Formula & Space group & Case & Theory & Remark & Result & observed \\
\hline
cubic double perovskite barium yttrium niobate & - & - & r2SCAN meta-GGA & - & unit-cell parameter a 8.459 Å; theoretical density 6.063 g/cm3; mean distance to the closest neighbouring atom 2.219 Å; minimum distance between any two atoms 1.995 Å & a = 8.441 Å (X-ray powder diffraction), density 6.11 g/cm³ \\
monoclinic S$_3$SbSc & No. 12 & - & PET-MAD-S 1.6+D3(BJ) (machine-learned potential) & - & E$_{form}$ -1.20 eV atom⁻¹ & - \\
Nb2Mo2O11 & R-3m & W substituting for Mo, 1 in 4 & r²SCANh & - & calculated maximum gap around the Fermi energy 3.391 eV; calculated E$_{LUMO}$ − E$_{HOMO}$ 3.391 eV & - \\
tetragonal CrTa$_4$W & No. 123 & neutral point defect $\mathrm{W_{Cr}}$, periodic cell with 24 atoms & HSE06 hybrid DFT & - & mean density of states in a window of roughly ±0.4 eV centred on E$_F$ 0.833 states/eV per atom & - \\
cubic manganese aluminum (MnAl) & No. 221 & point defect $\mathrm{Be_{Mn}}$, doped with 12.5% beryllium & DFT (PBEsol) & - & unit-cell parameter a 2.906 Å; average distance from the impurity site to the 8 nearest atoms 2.471 Å; relative change in volume per atom -0.820 % & - \\
(11-20)-oriented trigonal AgCl$_6$Rb$_2$Rh surface & No. 164 & 10.4 Å slab & HISS & - & electron affinity χ 3.89 eV & - \\
tetragonal BeHg$_3$Te$_4$ & No. 121 & point defect $\mathrm{Au_{Hg}}$ (site 2 of 2), 1 out of 12 & HSE06 hybrid DFT & doubtful: it includes the strain energy of another functional's geometry & substitution energy 0.91 eV & - \\
(110)-oriented tetragonal NbPdTiZn surface & No. 99 & 7.9 Å slab & r²SCAN+D3(BJ) & - & work function Φ 4.15 eV & - \\
(110)-oriented tetragonal Au$_2$MgMn surface & No. 123 & 6.8 Å slab & mBEEF & doubtful & degree of spin polarisation around E$_F$ -28.85 % & - \\
cubic Mg$_6$NiO$_8$ & No. 225 & - & HSE06 hybrid DFT & - & E$_{form}$ -2.43 eV atom⁻¹ & - \\
(100)-oriented tetragonal Mg$_7$Sn surface & No. 139 & 8.9 Å slab & optB88-vdW & - & work function Φ 3.24 eV & - \\
orthorhombic AgS$_4$ScSn & No. 74 & neutral point defect $\mathrm{V_{Ag}}$, 28-atom cell, chemical potentials of the pure elements & r2SCAN meta-GGA & - & defect formation energy 1.46 eV & - \\
monoclinic CoPd$_2$ & No. 12 & - & DFT (PBEsol) & - & unit-cell parameter a 10.09 Å; unit-cell parameter b 2.681 Å; c 6.187 Å; theoretical density 11.22 g/cm3; mean distance to the closest neighbouring atom 2.516 Å; lattice angle β of the conventional cell 106.1 degrees & - \\
(100)-oriented tetragonal Br$_2$Li$_4$O surface & No. 139 & 5.8 Å slab & HSE06 hybrid DFT & - & calculated minimum direct energy gap 4.796 eV & - \\
tetragonal Ca$_9$In$_4$ & No. 87 & - & r2SCAN meta-GGA & - & unit-cell parameter a 12.63 Å; c 5.392 Å; theoretical density 3.168 g/cm3; mean distance to the closest neighbouring atom 3.262 Å; minimum distance between any two atoms 3.211 Å & - \\
TiIrAl2 & I-4m2 & (100) surface, 11.7 Å film & DFT (PBEsol) & - & specific surface energy 2.01 J/m^2 & - \\